Task: estimate the optB88-vdW result for Fe at the W position (Fe(W)) (next to 4 V and 4 W) in W2VNb (F-43m, no. 216) (Fe doping level: 25%).
Answer: mean density of states in a window of roughly ±0.4 eV centred on EF 0.716 states/eV per atom

Task: estimate the GGA-PBEsol result for SnAg2BeTe4 (I-42m, no. 121) (remark: doubtful: the average over energy may be far from the value at the Fermi level itself, and can even change the other way).
Answer: mean density of states in a window of roughly ±0.4 eV centred on EF 0.268 states/eV per atom

Task: estimate the OFR2 result for neutral Hf on the Sn site (HfSn) in SnZrHf (Pnma, no. 62) (calculated in a cell of 24 atoms).
Answer: mean density of states in a window of roughly ±0.4 eV centred on EF 0.828 states/eV per atom

Task: estimate the BEEF-vdW result for Li substituting for Cr in L12 CrPt3 (Pm-3m) (1 in 8).
Answer: mean density of states in a window of roughly ±0.4 eV centred on EF 1.142 states/eV per atom, spin polarisation in the vicinity of the Fermi level 49.70 %, total magnetization of the cell 18.04 μB and largest local spin magnetic moment μ_spin 2.767 μB

Task: estimate the r²SCAN result for BiAs3 (R-3m) (remark: doubtful: it relaxed to a cell whose proportions differ from the given one's by over 8%).
Answer: mean density of states in a window of roughly ±0.4 eV centred on EF 0.171 states/eV per atom

In experiments on Fe3Sn (P63/mmc), the ordered moment is 2.27 μB (single crystal, for Fe, 2 K, SQUID saturation magnetisation per Fe).
Task: estimate the GGA-PBEsol result for Fe3Sn (P63/mmc).
Answer: mean density of states in a window of roughly ±0.4 eV centred on EF 0.768 states/eV per atom, spin polarisation in the vicinity of the Fermi level -25.58 % and largest local spin magnetic moment μ_spin 2.212 μB

Q: What does GGA-PBEsol give for a neutral Ag vacancy (VAg) (site 5 of 6) in In4Ag9 (P-43m, no. 215) (calculated in a cell of 52 atoms)?
A: The mean density of states in a window of roughly ±0.4 eV centred on EF is 0.226 states/eV per atom.

Task: estimate the r²SCAN result for ZnAu3 (P-6m2, no. 187) (remark: doubtful).
Answer: mean density of states in a window of roughly ±0.4 eV centred on EF 0.364 states/eV per atom

Task: estimate the r²SCAN result for a neutral Ni-on-Si antisite in orthorhombic TiNiSi (Pnma) (24-atom cell).
Answer: mean density of states in a window of roughly ±0.4 eV centred on EF 0.641 states/eV per atom

Q: What does HSE give for UAgCu4 (F-43m) (remark: not the ground state; doubtful: the cells may be in different spin or electronic states, so their differences needn't come from the stated change)?
A: The mean density of states in a window of roughly ±0.4 eV centred on EF is 0.770 states/eV per atom and the spin polarisation in the vicinity of the Fermi level is 52.36 %.

Task: estimate the r²SCAN+D3(BJ) result for a neutral Cu vacancy in Cu6NbO8 (Fm-3m) (30-atom cell).
Answer: mean density of states in a window of roughly ±0.4 eV centred on EF 0.404 states/eV per atom

Q: What does r²SCAN+rVV10 give for Ti at the W position (TiW) (next to 2 Mo, 4 Pt and 6 W) in Pt2Mo3W3 (P4mm, no. 99) (on 1 of 12 sublattice sites)?
A: The mean density of states in a window of roughly ±0.4 eV centred on EF is 0.795 states/eV per atom.

Q: What does N12 give for Ni at the Al position (NiAl) in Al2Pd5Y (Fmmm, no. 69) (on 1 of 8 sublattice sites)?
A: The mean density of states in a window of roughly ±0.4 eV centred on EF is 0.411 states/eV per atom.

Task: estimate the GGA-PBEsol result for Sn substituting for Tl (10-fold site) in Sr5Tl3 (Fmmm) (1 in 12).
Answer: mean density of states in a window of roughly ±0.4 eV centred on EF 1.074 states/eV per atom

Q: What does HISS give for Cu11Sb3 (Pm, no. 6)?
A: The mean density of states in a window of roughly ±0.4 eV centred on EF is 0.169 states/eV per atom.

Q: What does r²SCAN give for MoSnO4 (I4_1md, no. 109) (remark: not the ground state)?
A: The mean density of states in a window of roughly ±0.4 eV centred on EF is 0.157 states/eV per atom, the spin polarisation in the vicinity of the Fermi level is 99.38 % and the largest local spin magnetic moment μ_spin is 1.317 μB.